Simulation summary

Within DFT-HSE06, KHCl2 in I4/mcm, no. 140 (remark: doubtful: it includes the strain energy of another functional's geometry) is found to have a formation energy of -1.30 eV/atom.
C4H16Cl4FeN2 in P21/c, no. 14 (at 1 GPa) was studied in r2SCAN+D3(BJ), where its lowest optical phonon at the zone centre (negative if imaginary) equals 34.74 cm⁻¹.
Within B3LYP, Hg2Cd4S3Se3 in P3m1 is found to have a calculated band gap of 1.24 eV.
Within DFT-r2SCAN, V4W3 in R-3m is found to have a volume of 14.4 Å³/atom.
Within DFT-PBEsol, YCo3 in R-3m (+1.6% uniaxial strain along [0001]) is found to have a net magnetic moment of 0.85 μB/atom. In the lab, unstrained YCo3 (R-3m) shows a saturation moment per atom of 0.3125 μB (polycrystal, 4.2 K, magnetisation isotherms to 10 T).
Bi4S2TeSeCl4 in Cm, no. 8 was studied in rev-vdW-DF2, where its calculated smallest direct gap equals 1.212 eV.
Within HSE12s, AgTi in Fd-3m, no. 227 is found to have a net magnetic moment of 1.00 μB/atom.
Within DFT-r2SCAN, Ni2MnMo in I4/mmm, no. 139 (remark: doubtful) is found to have a formation energy of -0.02 eV/atom.
Within PET-OMat-S (machine-learned potential), Ba2Sr2SnS5 in P1 (P1 order with 50% unlike pairs) is found to have a formation energy of -1.77 eV/atom.
Within DFT-HSE06, TiSn2O6 in P312 (remark: doubtful: it includes the strain energy of another functional's geometry) is found to have an energy relative to the P-31m order with 67% unlike pairs of -55.29 meV/atom.
Al4NiCoAg2 in P4mm, no. 99 was studied in rVV10, where its calculated band gap equals 0.00 eV.
Within AM05, Ru2MoAl7Co in Cm is found to have a density of states within about 0.4 eV of the Fermi level of 0.547 states/eV per atom, a spin polarisation near the Fermi level of -33.46 % and a largest spin moment on one atom of 1.128 μB.
Within SCAN+rVV10, In3Ga2PAs4 in Cm is found to have a volume of 25.2 Å³/atom.
Within DFT-r2SCAN, PdBaSiGe2 in I4mm, no. 107 ((001) in-plane biaxial strain of +0.75%) is found to have a lattice constant a of 4.579 Å, a lattice constant c of 10.14 Å, a density of 6.517 g/cm³, a mean distance to the nearest neighbour of 2.709 Å, a shortest distance from Ge to its first shell of neighbours of 2.566 Å and a longest distance from Ge to its first shell of neighbours of 2.683 Å.
Within BEEF-vdW, TaNiTe5 in Cmcm is found to have a formation energy of -0.25 eV/atom.
TaReTe4 in Pmmn was studied in DFT-HSE06, where its median energy of the optical transitions equals 3.549 eV.
AlLi2 in Immm, no. 71 was studied in DFT-PBEsol, where its volume equals 15.8 Å³/atom.
Rb3ClBr2 in P-3m1 was studied in HSEsol+SOC, where its bulk modulus equals 15 GPa.
InKTe in Cmcm, no. 63 was studied in DFT-HSE06, where its calculated band gap equals 0.38 eV.
BiPb4SbBr2 in Imma, no. 74 was studied in DFT-r2SCAN, where its density of states within about 0.4 eV of the Fermi level equals 0.234 states/eV per atom and its energy relative to the P2/m order equals 83.72 meV/atom.
oxide argyrodite Li6PO5Br ((001) in-plane biaxial strain of +1.5%, no out-of-plane cell relaxation) was studied in DD-PBE0, where its calculated band gap equals 8.52 eV.
Within PET-MAD-S 1.6 (machine-learned potential), Cd4Cu2La3 in C2/m, no. 12 (remark: without LO-TO splitting) is found to have a highest zone-center phonon frequency of 148 cm-1.
CoMgC4N4Se4 in I-4, no. 82 was studied in MACE-MPA-0 (machine-learned potential), where its lowest optical phonon at the zone centre (negative if imaginary) equals 35.84 cm⁻¹.
Within DFT-r2SCAN, In2NP in P4/nmm, no. 129 (at 2 GPa) is found to have a density of states within about 0.2 eV of the Fermi level of 0.135 states/eV per atom.
Within DFT-HSE06, CuAg3S2 in I41/a, no. 88 is found to have an onset of strong absorption (10 per μm) of 2.673 eV, a reflectance at 589 nm of 28.58 %, a refractive index at 589 nm of 3.294, an extinction coefficient at 589 nm of 0.091, a refractive index at 193 nm of 2.002 and an extinction coefficient at 193 nm of 1.735.
CdVBr4 in C2/m, no. 12 (uud state) was studied in DFT (LDA), where its calculated band gap equals 0.43 eV.
PtCo2Fe3Mn2 in C2/m, no. 12 was studied in vdW-DF2, where its net magnetic moment equals 2.12 μB/atom.
Within DFT (LDA), RaCrS2 in P4/nmm (+3% biaxial strain in the (001) plane) is found to have a volume of 24.3 Å³/atom.
Within SCAN+rVV10, MgZn2SSe2 in Imm2 (remark: doubtful: it includes the strain energy of another functional's geometry) is found to have a formation energy of -1.04 eV/atom.
Within DFT-PBEsol, PtLuLiGe in F-43m, no. 216 (in the LiLuNiGe lattice) is found to have a mean distance to the nearest neighbour of 2.657 Å and a mean distance from the Pt site to its 8 nearest neighbours of 2.657 Å.
LaSb in P4/mmm, no. 123 was studied in SCAN+rVV10, where its volume equals 29.8 Å³/atom. When LaSb (Fm-3m) is measured, the volume is 33.93 Å³/atom (diffraction).
AlKO2 in Pbca, no. 61 ((001) in-plane biaxial strain of -1.6%) was studied in DFT-r2SCAN, where its static dielectric constant equals 7.2.